Task: estimate the MACE-MPA-0 (machine-learned potential) result for Ag2MgSiTe4 (space group C2).
Answer: volume 32.3 Å³ per atom

Q: What does PBEsol give for CdZn3MgO5 (space group Cm)?
A: The volume is 12.6 Å³ per atom.

Task: estimate the SevenNet-0 (machine-learned potential) result for TiHfSi2 (space group Pmc2_1).
Answer: volume 16.2 Å³ per atom

Q: What does PBEsol give for Mo2As2O (space group R-3m)?
A: The volume is 19.6 Å³ per atom.

Q: What does PET-MAD-S 1.6 (machine-learned potential) give for V2InYO8 (space group I-4)?
A: The volume is 11.4 Å³ per atom.

Task: estimate the PBEsol result for NiCuAl (space group P3m1).
Answer: volume 12.0 Å³ per atom

Task: estimate the LDA result for Zn5S4Te (space group I-4m2).
Answer: volume 20.2 Å³ per atom

Q: What does PBE give for Zn4Te3S (space group P-43m)?
A: The volume is 27.3 Å³ per atom.

Task: estimate the PET-OMat-S (machine-learned potential) result for VTi5N6 (space group C2/m).
Answer: volume 9.5 Å³ per atom

Task: estimate the SevenNet-0 (machine-learned potential) result for Cd2ZnSeTe2 (space group Imm2).
Answer: volume 31.8 Å³ per atom

Measurements on NiY (Pnma) find a volume of 20.34 Å³/atom (diffraction).
Q: What does PBE give for FeB-type NiY?
A: The volume is 20.1 Å³ per atom.

In experiments on In2Au (Fm-3m), the volume is 22.91 Å³/atom (diffraction).
Task: estimate the PBE result for In2Au (space group P4/nmm).
Answer: volume 24.2 Å³ per atom

Task: estimate the MACE-MPA-0 (machine-learned potential) result for PtPd3Se4S4 (space group P-1) (remark: doubtful: it relaxed to a cell whose proportions differ from the given one's by over 8%).
Answer: volume 23.5 Å³ per atom

As measured, BaPbO3 (Imma) has a volume of 15.44 Å³/atom (diffraction).
Task: estimate the LDA result for BaPbO3 (space group Imma).
Answer: volume 15.2 Å³ per atom

In experiments on In2S3 (R-3c), the volume is 21.83 Å³/atom (diffraction).
Q: What does MACE-MPA-0 (machine-learned potential) give for In2S3 (space group R-3c)?
A: The volume is 22.6 Å³ per atom.

Task: estimate the PBE result for SnSi4GeC4 (space group Cm).
Answer: volume 13.3 Å³ per atom

Q: What does PBE give for Ba3TaNbO8 (space group R3m)?
A: The volume is 18.0 Å³ per atom.

Q: What does AM05 give for CdHgSeTe (space group R3m)?
A: The volume is 32.1 Å³ per atom.

Q: What does PBE+D3(BJ) give for AlIn2BSb2As2 (space group Cmm2)?
A: The volume is 25.8 Å³ per atom.

Task: estimate the PBE result for GeSiO4 (space group P2_1/c).
Answer: volume 8.9 Å³ per atom

Task: estimate the PBEsol result for Ti3Pt3GeSi2 (space group P-62m).
Answer: volume 14.9 Å³ per atom

Q: What does SevenNet-l3i5+D3(BJ) (machine-learned potential) give for MoSTe (space group R3m)?
A: The volume is 20.3 Å³ per atom.

Task: estimate the PBE result for Hf3CN2 (space group P-3m1).
Answer: volume 12.0 Å³ per atom

Q: What does PBEsol give for ZnMgO2 (space group R3m)?
A: The volume is 11.8 Å³ per atom.